Computed values

| formula | symmetry | case | theory | result | experiment |
|---|---|---|---|---|---|
| orthorhombic LaAs$_{3}$O$_{9}$ | C222$_{1}$, no. 20 | - | DFT (r2SCAN) | theoretical density 4.16 g/cc; energy relative to the most stable decomposition products 31 meV per atom; cohesive energy 4.76 eV/atom | - |
| orthorhombic CaThC$_{3}$ | Cmcm, no. 63 | - | DFT (r2SCAN) | formation energy from the elements -0.16 eV/atom | - |
| orthorhombic Fe$_{5}$GeSi$_{2}$ | Cmcm, no. 63 | - | DFT (r2SCAN) | largest site-resolved magnetic moment 2.92 Bohr magnetons; J$_{s}$ 0.00 T; modulus of the electron spin polarization P(E$_{F}$) 0.00 %; magnetic energy difference ΔE = E$_{other}$ − E$_{FM}$ (lowest-energy other order) -9 meV per magnetic atom | - |
| cubic VCo$_{2}$Zn | Fm$\bar{3}$m, no. 225 | - | DFT (r2SCAN) | average volume per atom 11.7 Å³ per atom | - |
| Ca3TeO6 | P-31c | - | DFT (r2SCAN) | average volume per atom 14.3 Å³ per atom | - |
| rhombohedral BaFeO$_{3}$ | R3m, no. 160 | - | r2SCAN+U | magnetic moment 0.00 μB/atom | BaFeO3 (cubic perovskite, Pm-3m): saturation moment per atom 0.7 μB (powder, in a saturating field, magnetisation) |
| tetragonal Cu$_{4}$Zn(105) surface | I4/mmm, no. 139 | slab: large | DFT (r2SCAN) | E$_{ad}$ of H using r²SCAN -0.38 eV; E$_{ad}$ of Cl using r²SCAN -1.27 eV; r2SCAN adsorption energy of H relative to that of Cl 0.89 eV | - |
| orthorhombic TaMoSbTe$_{3}$ | Pmn2$_{1}$, no. 31 | - | r2SCAN+D4 | calculated band gap 0.00 eV | - |
| trigonal Tl$_{2}$TeO$_{6}$ | P321, no. 150 | - | DFT (r2SCAN) | theoretical density 8.68 g/cc; energy relative to the most stable decomposition products -48 meV per atom; cohesive energy 3.56 eV/atom | - |
| hexagonal LiSrAs | P$\bar{6}$m2, no. 187 | - | DFT (r2SCAN) | formation energy from the elements -1.17 eV/atom | - |
| orthorhombic vanadium pentoxide | Ama2, no. 40 | - | DFT (r2SCAN) | theoretical density 3.32 g/cc; energy relative to the most stable decomposition products 12 meV per atom; cohesive energy 5.83 eV/atom | V2O5 (Pmmn): cohesive energy 5.68 eV per atom (atomization enthalpy at 298 K, from measured heats, thermochemical cycle); V2O5 (orthorhombic, Pmmn): density 3.35 g/cm³ |
| K4LaBi3S8 | R-3m | - | r2SCAN+rVV10 | average volume per atom 27.0 Å³ per atom | - |
| tetragonal MgGaAl$_{2}$(113) surface | P4/mmm, no. 123 | - | DFT (r2SCAN) | surface energy σ 0.78 J/m2 | - |
| triclinic Ag$_{2}$BiIClF$_{3}$(001) surface | P$\bar{1}$, no. 2 | - | DFT (r2SCAN) | ionization energy 6.06 eV | - |
| triclinic ordered Hf$_{0.875}$Ti$_{0.125}$O$_{2}$ | P1, no. 1 | - | hybrid DFT (HSE06) | bandgap calculated with spin–orbit coupling (SOC) 4.74 eV | - |
| triclinic Hf$_{5}$Mo$_{3}$O$_{19}$ | P$\bar{1}$, no. 2 | - | DFT (r2SCAN) | G 63 GPa; Young modulus 160 GPa | - |